With PBEsol, we obtain for half-Heusler TiPdSn in F-43m a cell volume per atom of 19.2 Å3/atom.
With PBE, we obtain for Sc2AlN3 in Immm a cell volume per atom of 10.5 Å3/atom.
In the lab, MnF2 (P42/mnm) shows a volume of 13.11 Å³/atom (diffraction). Calculations on rutile manganese difluoride with PBEsol (remark: not the ground state) yield a cell volume per atom of 13.0 Å3/atom.
In experiments on CaBi2 (Cmcm), the volume is 30.82 Å³/atom (diffraction). With optB88-vdW, we obtain for CaBi2 in Cmcm a cell volume per atom of 31.7 Å3/atom.